PET-OMat-S (machine-learned potential) run on Mo2WTa2 (010) (Fmmm), 9.1 Å film finished: surface formation energy = 2.7 J/m²
SCAN run on Cd2MgS3 (010) (Imm2), 18.4 Å film finished: CBM depth below vacuum = 4.2 eV
GGA-PBEsol run on LaNaS2 (110) (I4_1/amd), 4.1 Å film finished: CBM depth below vacuum = 2.0 eV
GGA-PBE run on Ni2CoFe2 (Cm), Mn substitutional on Fe (next to 2 Co, 4 Fe and 6 Ni), 16.7% Mn finished: lattice parameter a = 8.368 Å, b = 2.519 Å, c-axis length = 6.214 Å, average bond length at the dopant site (12 nearest neighbors) = 2.554 Å, relative change in volume per atom = 0.774 %
r²SCAN+rVV10 run on AgMg2Li (110) (Fm-3m), 9.4 Å film finished: average DOS within approximately ±0.2 eV of the Fermi level = 0.403 states/eV per atom
PBE+D3(BJ) run on ZnSiO3 (Imm2), neutral O-site vacancy (site 1 of 4), 30-atom cell, from the pure elements (remark: doubtful: it includes the strain energy of another functional's geometry) finished: formation enthalpy = 5.7 eV
GGA-PBEsol run on GaAlAsBi (R3m) finished: average DOS within approximately ±0.4 eV of the Fermi level = 0.065 states/eV per atom
HSE06 hybrid DFT run on ScCl3, Te substitutional on Cl in a sheet, 1 in 24 (remark: doubtful) finished: CBM depth below vacuum = 5.3 eV
HSE06@PBE run on chalcopyrite InAgS2 (I-42d) finished: computed Eg^dir = 1.430 eV; vs experiment: band gap = 1.87 eV (300 K)
GGA-PBE run on MoW2ReO12 (P4mm) (remark: doubtful: the cell and its end members may not have kept one structure) finished: energy relative to the composition-weighted average of W3MoO12 and Re3MoO12 in their P4mm forms = 11.76 meV per atom
RPBE run on HfSiC2 (11-20) (R3m), 6.6 Å film (remark: doubtful: it includes the strain energy of another functional's geometry) finished: surface formation energy = 1.3 J/m²
GGA-PBEsol run on Mn2CaGe2 (I4/mmm) finished: magnetic moment = 0.8 μB per atom